ZrYBa2O6 (C2/m), biaxially strained by +1.2% in the (001) plane | MACE-MPA-0 (machine-learned potential) | elastic strain energy: 2.280 meV per atom | mean biaxial stress (tension positive): 1.847 GPa
BaMgZn (P4/nmm) | HSEsol | calculated E_g: 0.00 eV
Ga3AlSbAs3 (Pm) | GGA-PBEsol | mean atomic volume: 24.1 A^3/atom
Sc3GaInN5 (Imm2) | GGA-PBEsol | E_form: -1.18 eV/atom
Mg3BN3 (P4/mmm) | PET-MAD-S 1.6 (machine-learned potential) | mean atomic volume: 10.7 A^3/atom [experiment: Mg3BN3 (P63/mmc): volume 12.46 Å³/atom (diffraction)]
InNaLi2Cl6 (R3), biaxially strained by -0.8% in the (10-10) plane | GGA-PBEsol (remark: without LO-TO splitting) | highest phonon wavenumber at q = 0 (without LO–TO splitting): 290 1/cm
Mg4GeS5 (I4) | PET-MAD-S 1.6 (machine-learned potential) | softest optical mode frequency at q = 0 (negative if unstable): 96.20 1/cm
Al2SrO4 (C2) | HSE | E_form: -3.20 eV/atom [experiment: Al2SrO4 (SOL-A): formation enthalpy -559.4 kcal/mol (298 K)]
Er2CuAu (Fm-3m) | GGA-PBEsol | E_form: -0.58 eV/atom
Rh2MgSrGe2 (P-3m1) | r2SCAN+SOC | mean atomic volume: 19.5 A^3/atom
Sn2TiS3Se3 (R3) | rVV10 (remark: doubtful: the gap is so narrow that the bands may be crossed or inverted) | calculated minimum vertical band gap: 0.421 eV
CoFeTa4 (I422), strained +4.5% in shear between [110] and [001] | TM | density of states within about 0.2 eV of the Fermi energy: 0.978 states/eV per atom | elastic strain energy: 6.909 meV per atom | shear stress component: 3.259 GPa
Ni4PdW (F-43m) | PET-OMat-S (machine-learned potential) | polycrystalline longitudinal sound velocity: 5.545 km s⁻¹ | speed of sound (shear waves, polycrystal): 2.991 km s⁻¹ | Debye temperature (elastic): 433.4 K
zircon-type GdAsO4, strained +2.25% in shear between [110] and [001] | PET-OMat-S (machine-learned potential) | softest optical mode frequency at q = 0 (negative if unstable): 84.35 1/cm
Ag2CoAl3 (P4/mmm) | HISS | softest optical mode frequency at q = 0 (negative if unstable): 70.05 1/cm
Ge6SSeTe4 (P3m1), biaxially strained by -3% in the (0001) plane | r2SCAN+rVV10 | (0001) out-of-plane strain: 4.407 %
Al2InNi3 (P4/mmm) | HSE12s | density of states within about 0.2 eV of the Fermi energy: 0.259 states/eV per atom
TiSrF5 (C2/c), at p = 6 GPa | GGA-PBEsol | softest optical mode frequency at q = 0 (negative if unstable): 60.55 1/cm
HfScP2 (P4/mmm) | r²SCAN | D_calc: 6.515 g/cm3 | mean nearest-neighbour (NN) spacing: 2.626 Å | cell parameter a: 3.721 Å | unit-cell edge length c: 5.253 Å | average distance from the Hf site to its 6 nearest neighbors: 2.630 Å
CdAlIr4Sr4Si2 (I4mm) | r²SCAN | density of states within about 0.4 eV of the Fermi energy: 0.386 states/eV per atom
ScAlN2 (P-4m2), +2% biaxial strain in the (001) plane | GGA-PBEsol | calculated E_g: 2.03 eV
Si2N2O (Cmc2_1), uniaxially strained by -1% along [001] | GGA-PBEsol | softest optical mode frequency at q = 0 (negative if unstable): 183.9 1/cm | average lattice thermal conductivity at 300 K: 76.99 W/m-K | average lattice thermal conductivity of the isotopically pure crystal at 300 K: 78.14 W/m-K
CuZnIrTi (F-43m) | GGA-PBEsol | softest optical mode frequency at q = 0 (negative if unstable): 128.1 1/cm
CdMgZn3S2Te3 (Cm) | r²SCAN | highest Γ-point phonon frequency of the simulation cell: 333.9 1/cm | mixing enthalpy with respect to Cm CdZn4S2Te3 and Cm CdMg4S2Te3: -26.84 meV per atom